We ran DFT (LDA) on a Se atom occupying a Cl lattice site (Se_Cl) in SrH4O2Cl2 (space group No. 15) (1 in 8) and found that its theoretical largest spacing between adjacent energy levels near the Fermi level is 3.484 eV and its theoretical energy gap between occupied and unoccupied states is 0.153 eV.

Experiment gives undoped Mg2SiO4 (forsterite, Pnma) a band gap of 8.7 eV (300 K, normal-incidence specular reflectance). We ran MN15 on a Zn atom occupying a Mg lattice site (Zn_Mg) (site 2 of 2) in magnesium orthosilicate (Mg2SiO4) (space group No. 164) (1 in 12) and found that its theoretical largest spacing between adjacent energy levels near the Fermi level is 8.042 eV and its theoretical energy gap between occupied and unoccupied states is 8.042 eV.

When a neutral Sc-on-Y antisite defect (Sc_Y) in YSc2AlN4 (space group No. 166) (32-atom cell) is calculated with DFT-HSE06, the theoretical largest spacing between adjacent energy levels near the Fermi level is 1.171 eV and the theoretical energy gap between occupied and unoccupied states is 1.171 eV.

When In0.8Ga0.2N (alloy, P63mc) is measured, the band gap is 0.98 eV (film, 10 K, photoluminescence). We ran HSE12 on neutral F at an interstitial site (F_i) in ordered In0.8Ga0.2N (space group No. 160) (30-atom cell) and found that its theoretical largest spacing between adjacent energy levels near the Fermi level is 1.208 eV, its theoretical energy gap between occupied and unoccupied states is 1.208 eV, its net spin magnetization integrated over the cell is 1 μB and its highest spin moment of any atom is 0.737 μB.

We ran DFT-PBEsol on ordered PbSe0.625Te0.375 (space group No. 10) and found that its theoretical largest spacing between adjacent energy levels near the Fermi level is 0.240 eV and its theoretical energy gap between occupied and unoccupied states is 0.240 eV.

We ran r2SCAN-L on ordered Ga0.625Al0.375As0.75Sb0.25 (space group No. 6) and found that its theoretical largest spacing between adjacent energy levels near the Fermi level is 0.747 eV and its theoretical energy gap between occupied and unoccupied states is 0.747 eV.

When undoped Bi2Se2Te (alloy, R-3m) is measured, the band gap is 0.25 eV (ARPES at 10-80 K). When a Lu atom occupying a Bi lattice site (Lu_Bi) in tetradymite-type Bi2Se2Te (12.5% Lu) is calculated with r2SCAN+D3(BJ), the theoretical largest spacing between adjacent energy levels near the Fermi level is 1.263 eV and the theoretical energy gap between occupied and unoccupied states is 1.263 eV.

When a Ce atom occupying a Th lattice site (Ce_Th) in a sheet of Th2S2SeH2 (12.5% Ce) is calculated with r2SCAN+D4, the theoretical largest spacing between adjacent energy levels near the Fermi level is 1.402 eV and the theoretical energy gap between occupied and unoccupied states is 1.402 eV.